DFT results

Measurements on C (Fd-3m) at ambient pressure find a volume of 5.67 Å³/atom (293 K, diffraction). cubic carbon (C) in Fd3̄m (P = 8 GPa) was studied in non-SCC DFTB (tight binding), where its average volume per atom equals 6 Å^3/atom.
rhombohedral Ag₂Cd in R3̄m (in the Ag₂In lattice) was studied in GGA-PBEsol (remark: doubtful), where its ⟨vF⟩ equals 11.55 10⁵ m/s.
Within DFT-LDA, cubic AlRu₂W in Fm3̄m is found to have a VRH Poisson's ratio of 0.397.
CdCl2-type CdBr2 in R-3m was studied in vdW-DF, where its average volume per atom equals 31 Å^3/atom.
Measurements on BeO (P63mc) at ambient pressure find a band gap of 10.59 eV (ground-state structure, not zinc-blende; at Γ). Within GW (G0W0@PBE), wurtzite beryllium monoxide (P = 20 GPa) is found to have a calculated lowest direct bandgap of 11.36 eV.
tetragonal Si₂TaTi in P4/mmm was studied in GGA-PBEsol, where its ΔHf equals -0.4 eV atom⁻¹.
Measurements on Tl (P63/mmc) find a C13 of 29 GPa (single crystal, 300 K), a C33 of 54.9 GPa (α-Tl, hcp), a C44 of 7.26 GPa (single crystal, 300 K) and a Poisson's ratio of 0.45 (polycrystal, 295 K). hexagonal elemental thallium (Tl) in P6₃/mmc was studied in GGA-PBEsol, where its single-crystal elastic constant C13 equals 29.66 GPa, its single-crystal elastic constant C33 equals 64.76 GPa, its single-crystal elastic constant C44 equals 9.93 GPa and its VRH Poisson's ratio equals 0.416.
cubic Cl₃FNa₄ in Pm3̄m was studied in r²SCAN (remark: doubtful: it includes the strain energy of another functional's geometry), where its alloy formation enthalpy from the Fm3̄m parent compounds NaCl and NaF equals 93.06 meV per atom.
Within PET-OMAD-S (machine-learned potential), cubic NiP2 in Pa-3 is found to have a K0 of 165 GPa.
cubic Li₄N₃PZn₄ in P4̄3m was studied in PET-OMAD-S (machine-learned potential), where its polycrystalline transverse sound velocity equals 3.861 km s⁻¹ and its elastic Debye temperature θD equals 573.4 K.
trigonal AgAlCu₂ in P3̄m1 was studied in EAM (force field), where its single-crystal elastic constant C44 equals 20.18 GPa, its VRH Poisson's ratio equals 0.383, its aggregate compressional wave velocity VP equals 4.205 km s⁻¹, its polycrystalline transverse sound velocity equals 1.834 km s⁻¹ and its elastic Debye temperature θD equals 252.1 K.
hexagonal CdPt in P6̄m2 was studied in PBE+SOC, where its electronic density of states near the Fermi level (within about 0.2 eV) equals 0.551 states/eV per atom and its ⟨vF⟩ equals 6.556 10⁵ m/s.